Q: What does hybrid DFT (HSE06) give for SrCa2V2O8 [R-3, rhombohedral]?
A: The optical dielectric constant is 3.52, the refractive index is 1.88, the birefringence δ is 0.002, the sub-gap reflectivity R is 0.093 and the optical polarizability is 18.5 Å³ per formula unit.

Q: What does DFT (r2SCAN) give for Sn2B2O5 [P1, triclinic] (remark: signs depend on the cell's orientation)?
A: The piezoelectric matrix element e21 (stress-charge form) is 0.12 C m⁻², the piezoelectric matrix element e22 (stress-charge form) is -0.08 C m⁻², the piezoelectric matrix element e23 (stress-charge form) is 0.02 C m⁻², the piezoelectric matrix element e24 (stress-charge form) is 0.04 C m⁻², the piezoelectric matrix element e25 (stress-charge form) is -0.02 C m⁻² and the piezoelectric matrix element e26 (stress-charge form) is -0.14 C m⁻².

Task: estimate the DFT (r2SCAN) result for hemimorphite (Zn4Si2O7(OH)2·H2O).
Answer: V/N 11.5 Å^3/atom
Experimentally, it has a volume of 11.46 Å³/atom (70 K, diffraction).

Q: What does PBEsol + SOC give for BaIr2P2 [I4/mmm, tetragonal]?
A: The TCR at 300 K is 0.37 % per K, the 77 K resistivity is 6.8 μΩ-cm, the 300 K resistivity of a 8 nm line along the most conductive of the three axes is 57 μΩ-cm, the current-weighted carrier mean free path ℓ (300 K) is 3.9 nm, the Drude relaxation time at 300 K is 7.2 fs and the κ_e (Wiedemann–Franz, 300 K) is 18 W/m-K.

Q: What does r2SCAN + SOC give for valence-band holes in yttrium tantalate [P2_1/c, monoclinic]?
A: The (S²σ/τ)_max at T = 300 K is 14 ×10¹⁰ W/(m K² s), the (S²σ/τ)_max at T = 600 K is 23 ×10¹⁰ W/(m K² s) and the (S²σ/τ)_max at T = 900 K is 24 ×10¹⁰ W/(m K² s).

Q: What does r2SCAN+U give for CrMoO4 [Cmmm, orthorhombic]?
A: The first-neighbor distance r(Mo–O) is 1.91 Å and the first-neighbor distance r(Cr–O) is 1.97 Å.

Q: What does DFT (r2SCAN) give for La2(CN2)3 [C2/m, monoclinic]?
A: The N a-axis RMS displacement at 298 K is 0.120 Å, the square root of the b-axis mean-square displacement of N at 298 K is 0.128 Å and the rms displacement of N along c at 298 K is 0.082 Å.

Q: What does DFT (r2SCAN) give for Li3SmSb2 [P-3m1, trigonal]?
A: The % change in a per 1% change in cell volume is 0.32 and the relative change in cell parameter c (%) for a relative volume change of 1% is 0.35.

Q: What does DFT (r2SCAN) give for molybdenum dinitride [P6_3/mmc, hexagonal] (evaluated at temperature T = 300 K)?
A: The frequency ω at which the normalized cumulative κ_L of 100 nm grains reaches 50% is 205 1/cm and the frequency ω at which the normalized cumulative κ_L of 100 nm grains reaches 90% is 304 1/cm.

Task: estimate the HSE06 + SOC result for conduction-band electrons in SrCaZr2O6 [Cmmm, orthorhombic].
Answer: Seebeck coefficient at 600 K and a carrier concentration of 1e+18 cm⁻³ -591 uV/K, Seebeck coefficient at 600 K and a carrier concentration of 1e+19 cm⁻³ -394 uV/K, Seebeck coefficient at 600 K and a carrier concentration of 1e+20 cm⁻³ -207 uV/K and Seebeck coefficient at 600 K and a carrier concentration of 1e+21 cm⁻³ -68 uV/K

Task: estimate the r2SCAN+U result for Zn2VO4 [Imma, orthorhombic].
Answer: highest phonon frequency ω_max 736 1/cm, frequency of the highest longitudinal optical (LO) mode at the Γ point 736 1/cm, phonon band center 344 1/cm, Debye temperature from the mean phonon frequency 659 K, maximum phonon gap width Δω_max 0 1/cm and zero-point energy 63.9 meV per atom

Task: estimate the DFT (r2SCAN) result for BaBi2O6 [P-31m, trigonal].
Answer: Tr(ε_∞)/3 4.00, ⟨ε_static⟩ 11.4, mean energy ⟨ħω⟩ of the polar phonon modes 45 meV and average phonon energy 37 meV

Q: What does r2SCAN + SOC give for conduction-band electrons in Sr5Ge3 [I4/mcm, tetragonal] (remark: The undoped crystal's own electrons and holes change the coefficient by 10 μV/K or more up to 10²⁰ per cm³ at 300 K, up to 10²¹ at 600 K and up to 10²¹ at 900 K, and the second set's often at heavier doping and lower temperature too. Those values, of which some even have their sign reversed, hang on the overlap, and on giving electrons and holes the same relaxation time. r2SCAN can close a real gap. HSE06 gives these bands no gap)?
A: The (S²σ/τ)_max at T = 300 K is 2.7 ×10¹⁰ W/(m K² s), the (S²σ/τ)_max at T = 600 K is 6.0 ×10¹⁰ W/(m K² s) and the (S²σ/τ)_max at T = 900 K is 7.4 ×10¹⁰ W/(m K² s).

Q: What does DFT (r2SCAN) give for gadolinium aluminate [Imma, orthorhombic]?
A: The first-neighbor distance r(Al–O) is 1.89 Å and the first-neighbor distance r(Gd–O) is 2.28 Å.

Q: What does DFT (r2SCAN) give for BiB2O4F [P32]?
A: The frequency of the strongest IR mode is 927 1/cm, the infrared intensity I_IR of the strongest IR-active phonon is 876 km/mol, the combined IR intensity of all vibrational modes is 7785 km/mol and the max. polar LO freq. is 1164 1/cm.

Q: What does DFT (r2SCAN) give for Er(SeO3)Cl [Pnma]?
A: The average on-site harmonic force constant for erbium is 224 N/m, the average on-site harmonic force constant for selenium is 548 N/m, the average on-site harmonic force constant for chlorine is 57 N/m and the average on-site harmonic force constant for oxygen is 244 N/m.